{"compound": "Hf3SSe5", "space_group": "No. 156", "system": "P = 2 GPa", "method": "GW (G0W0@PBE)", "theoretical Eg^dir [eV]": 1.857}
{"compound": "PdAgAuIn", "space_group": "P3m1", "method": "PBE", "DOS within ~0.2 eV of EF [states/eV per atom]": 0.350, "⟨vF⟩ [10⁵ m/s]": 8.667}
{"compound": "CaAu2Si2", "space_group": "No. 139", "system": "P = 6 GPa", "method": "PBEsol", "mean atomic volume [Å^3/atom]": 17.6, "experiment": "CaAu2Si2 (I4/mmm) at ambient pressure: volume = 18.70 Å³/atom (diffraction)"}
{"compound": "In5AlAs6", "space_group": "No. 115", "system": "P = 6 GPa", "method": "r²SCAN", "direction-averaged hole mass mh (harmonic mean) [m₀]": 0.134}
{"compound": "BiSbSe2Te", "space_group": "No. 160", "method": "PBE+D3(BJ)", "direction-averaged hole mass mh (harmonic mean) [m₀]": 0.127, "shear modulus (VRH average) [GPa]": 24.62, "polycrystalline Young's modulus (Hill) [GPa]": 61.21, "elastic stiffness c11 [GPa]": 83.60, "elastic stiffness c12 [GPa]": 24.10}
{"compound": "Mn4GaAlC4", "space_group": "C2/m", "system": "on the lattice of Mn4GaAlB4", "method": "WC", "DOS within ~0.2 eV of EF [states/eV per atom]": 0.620, "degree of spin polarisation around EF [%]": -21.95, "highest spin magnetic moment among all atomic sites [Bohr magnetons]": 1.462}
{"compound": "Bi2MnFeO6", "space_group": "No. 146", "system": "(0001)-plane biaxial strain: +1.5%", "method": "PBEsol", "relative change in the (0001) interplanar spacing [%]": -1.923}
{"compound": "ordered Al0.5Ga0.5N", "space_group": "No. 156", "system": "(11-20)-plane biaxial strain: -3%, cell clamped out of plane", "method": "r²SCAN", "E_strained − E_unstrained [meV per atom]": 31.74, "average in-plane stress (tensile positive) [GPa]": -16.43}